Computed values

Formula  Symmetry  System  measured  Functional  Remark  Result
monoclinic Ag₂GaBSe₂S₂  #5  -  -  LDA  -  theoretical energy gap 1.1 eV
hexagonal Sc-Pd-Zn compound ScPd₂Zn₃  #191  -  -  PET-MAD-S 1.6 (machine-learned potential)  -  G_VRH 45.89 GPa; Young's modulus (Voigt–Reuss–Hill average) 120.5 GPa; elastic modulus C11 156.0 GPa; elastic modulus C12 73.79 GPa; elastic modulus C13 76.38 GPa; elastic modulus C33 211.9 GPa
CoPd5  Cmmm  -  -  PET-OMat-S (machine-learned potential)  -  lowest q = 0 optical phonon frequency ν_opt (minus sign if imaginary) 119.6 cm-1
rhombohedral Ba-Pd-Hg-In compound BaPdHgIn  #160  -  -  HSEsol  -  mean density of states in a window of roughly ±0.2 eV centred on EF 0.471 states/eV per atom; avg. Fermi velocity vF 5.724 10⁵ m/s; G_VRH 13.91 GPa; Young's modulus (Voigt–Reuss–Hill average) 38.08 GPa; elastic modulus C11 88.22 GPa; elastic modulus C12 61.46 GPa
rhombohedral ordered MgS₀.₅Te₀.₅  #160  +1.5% equibiaxial strain in (0001)  -  PBEsol  -  theoretical energy gap 1.5 eV
tetragonal ordered BeS₀.₅Se₀.₅  #115  -0.8% uniaxial strain parallel to [110]  -  r2SCAN  -  a 3.541 angstrom; unit-cell edge length c 5.029 angstrom; calculated density 3.399 g/cc; avg. NN distance rNN 2.153 angstrom; min. Be–1NN distance 2.133 angstrom; maximum distance from Be to its first-shell neighbors 2.211 angstrom
tetragonal SrMg₂H₆ (strontium magnesium hydride)  #123  under an applied pressure of 4 GPa  -  HSE06  -  theoretical energy gap 3.7 eV
GaAl5N6  P31m  -  -  LDA  -  V/N 10 A^3/atom
tetragonal W-Pt compound WPt₃  #123  -  -  r2SCAN  -  mean density of states in a window of roughly ±0.2 eV centred on EF 0.653 states/eV per atom; avg. Fermi velocity vF 6.117 10⁵ m/s; G_VRH 104.3 GPa; Young's modulus (Voigt–Reuss–Hill average) 278.6 GPa; elastic modulus C11 488.9 GPa; elastic modulus C12 140.8 GPa
monoclinic indium oxide  #12  -  In2O3 (R-3c): volume 12.61 Å³/atom (diffraction)  PBEsol  -  V/N 12 A^3/atom
cubic Ti₄N (titanium nitride)  #221  constrained to the Zr₄N lattice  -  WC  -  theoretical energy gap 0.0 eV
orthorhombic Ni-Ag-Al compound Ni₂AgAl₃  #65  -  -  GAM  -  V/N 14 A^3/atom
tetragonal Zn₄Hf₄BiSb₃ (zinc hafnium bismuth antimonide)  #107  -  -  PET-OMAD-S (machine-learned potential)  -  formation energy from the elements -0.3 eV atom⁻¹
trigonal Pb₃S₂Se  #164  -  -  B3LYP  -  theoretical minimum direct band gap 1.337 eV
FeB  Cmcm  -  FeB (Pnma): volume 8.23 Å³/atom (300 K, diffraction)  r2SCAN  -  V/N 8 A^3/atom
tetragonal Ta-Co-Cu compound TaCo₂Cu  #123  -  -  SevenNet-l3i5 (machine-learned potential)  without LO-TO splitting  maximum zone-center phonon frequency (no LO-TO splitting) 257 cm-1
LiYNiSi  F-43m  on the lattice of LiYPdSi  -  MACE-MPA-0 (machine-learned potential)  -  lowest q = 0 optical phonon frequency ν_opt (minus sign if imaginary) 131.9 cm-1
tetragonal AgGaSnSe₄ (silver gallium tin selenide)  #82  -  -  r2SCAN+D3(BJ)  -  formation energy from the elements -0.5 eV atom⁻¹
tetragonal Zr₂VSi₂ (zirconium vanadium silicide)  #127  -  -  HSE06  doubtful: it includes the strain energy of another functional's geometry  formation energy from the elements -0.9 eV atom⁻¹
Zn3TeS2  I212121  -  -  optB88-vdW  -  electron effective mass m* 0.09 m_0
trigonal CaMn₂P₂ (calcium manganese phosphide)  #164  +0.75% uniaxial strain parallel to [0001]  -  HISS  doubtful  total energy per atom referenced to zero strain 0.282 meV atom⁻¹; applied uniaxial stress (σ > 0 for tension) 0.678 GPa
monoclinic Hf-Ta compound HfTa₄  #12  -  -  PBEsol  -  average Ta-site bond length (14 nearest neighbors) 3.064 angstrom
zinc-blende Si₀.₅Ge₀.₅  -  +0.5% uniaxial strain parallel to [110]  -  PBEsol  -  V/N 21 A^3/atom
rhombohedral MgIn₂SiO₆  #148  -  -  SevenNet-l3i5+D3(BJ) (machine-learned potential)  -  G_VRH 88.85 GPa; Young's modulus (Voigt–Reuss–Hill average) 220.5 GPa; elastic modulus C11 310.8 GPa; elastic modulus C12 114.8 GPa; elastic modulus C13 48.17 GPa; elastic modulus C33 252.6 GPa